r2SCAN+D3(BJ) predicts that Nb2AsP (Pc) has a ΔE$_f$ of -1.0 eV atom⁻¹.

DFT (r2SCAN) gives Mg$_3$RhCu$_2$ (No. 164) a phonon resistivity ρ$_{ph}$ perpendicular to c at T = 300 K of 7.497 μΩ cm, a c-axis electron-phonon resistivity at 300 K of 7.060 μΩ cm, an electron-phonon coupling parameter of 0.285 and a conduction-electron mean free path at 300 K of 13.14 nm.

DFT-PBEsol gives NaLaTi$_2$O$_6$ (No. 146) (remark: doubtful) a m$_e$* of 0.88 m₀.

WC predicts that BeInAlTeSe$_3$ (No. 1) (at 3 GPa) has a calculated band gap of 1.3 eV.

DFT (r2SCAN) gives LaGaAl (No. 187) an electronic DOS in a window of about ±0.2 eV centered on the Fermi energy of 0.506 states/eV per atom, an average v$_F$ of 4.923 10⁵ m/s, a Drude ħω_p (rms average over x, y and z) of 3.784 eV, a basal-plane Drude plasma energy ħω_p of 3.976 eV, a Drude plasma energy ħω_p along the c axis of 3.366 eV and a (ρλ)_avg over directions of 18.12 10⁻¹⁶ Ω m².

Stillinger-Weber (force field) gives ZnS (No. 156) a volume of 20 Å³/atom. As measured, ZnS (4-layer polytype, P63mc) has a volume of 19.81 Å³/atom (diffraction).

DFT-PBEsol gives WMo2 (P4/nmm) (on the lattice of TaMo2) a calculated band gap of 0.0 eV.

hybrid DFT (HSE06) predicts that Nb$_4$C$_2$SiSn (No. 187) (remark: doubtful: it includes the strain energy of another functional's geometry) has a ΔE$_f$ of -0.6 eV atom⁻¹.

LDA (VWN) predicts that MgCdZn2O4 (I-4m2) has a calculated lowest direct band-gap energy E$_{dir}$ of 2.039 eV.

HSE06+D3(BJ) gives W$_4$Se$_5$STe$_2$ (No. 1) a volume of 20 Å³/atom.

DFT (r2SCAN) gives Cu$_2$InGaO$_4$ (No. 12) a G$_H$ of 50.42 GPa, a Hill Young's modulus E$_H$ of 136.4 GPa, a polycrystalline Poisson's ratio ν (Hill average) of 0.353, a polycrystalline longitudinal elastic wave velocity v$_l$ of 5.925 km s⁻¹ and an aggregate shear-wave velocity V$_S$ of 2.827 km s⁻¹.

MACE-MPA-0 (machine-learned potential) gives CaIn$_2$O$_4$ (No. 11) a volume of 15 Å³/atom.

DFT-PBEsol predicts that Hf$_2$PdCu$_2$ (No. 139) has an electronic DOS in a window of about ±0.2 eV centered on the Fermi energy of 0.891 states/eV per atom, a G$_H$ of 25.90 GPa, a Hill Young's modulus E$_H$ of 73.56 GPa, a C$_{11}$ of 157.4 GPa, a C$_{12}$ of 145.7 GPa and a C$_{13}$ of 154.6 GPa.

r2SCAN+SOC predicts that LaThN$_2$I (No. 11) has a volume of 26 Å³/atom.

hybrid DFT (HSE06) gives Na2MgSiTe4 (I-42m) a calculated band gap of 1.5 eV.

DFT-PBEsol gives Ag$_2$GaSn (No. 123) a C$_{44}$ of -5.29 GPa, a Drude ħω_p (rms average over x, y and z) of 8.793 eV, a basal-plane Drude plasma energy ħω_p of 9.034 eV, a Drude plasma energy ħω_p along the c axis of 8.290 eV, a (ρλ)_avg over directions of 8.550 10⁻¹⁶ Ω m² and a resistivity–mean free path product in the basal plane of 8.044 10⁻¹⁶ Ω m².

DFT (r2SCAN) gives Ir$_2$Al$_3$ (No. 164) (remark: without LO-TO splitting) an ω$_{max}$(Γ) of 369 cm^-1.

DFT (r2SCAN) gives MoZnSb (I4mm) a ΔE$_f$ of 0.2 eV atom⁻¹.

SevenNet-l3i5 (machine-learned potential) gives BaSrCl4 (R-3m) a volume of 32 Å³/atom.

PET-OMAD-S (machine-learned potential) predicts that Sb$_2$O$_5$ (No. 43) (+2% biaxial strain in the (001) plane) has a volume of 14 Å³/atom. In the lab, unstrained Sb2O5 (C2/c) shows a volume of 11.37 Å³/atom (diffraction).

r2SCAN+SOC gives HfMoSi2C4 (P3m1) (-2% biaxial strain in the (0001) plane) (remark: doubtful: the average over energy may be far from the value at the Fermi level itself, and can even change the other way) an electronic DOS in a window of about ±0.2 eV centered on the Fermi energy of 0.390 states/eV per atom.

hybrid DFT (HSE06) gives NaSbSe$_2$ (No. 166) (-1.5% biaxial strain in the (11-20) plane) a lattice constant c of 20.85 Å, a ρ of 4.976 g cm⁻³, an average distance from each atom to its closest neighbor of 2.886 Å, a shortest Na nearest-neighbour distance of 2.970 Å, a d$_{max}$ from Na to its first coordination shell of 3.020 Å and a strain component in the direction normal to (11$\bar{2}$0) of 0.849 %. As measured, unstrained NaSbSe2 (β, NaCl type, high-temperature modification, Fm-3m) has a density of 4.73 g/cm³ (X-ray density).

DFT-PBEsol gives SrCP$_2$ (No. 166) a ΔE$_f$ of 0.0 eV atom⁻¹.

PET-OMat-S (machine-learned potential) gives TaZrWMo (P4mm) a volume of 18 Å³/atom.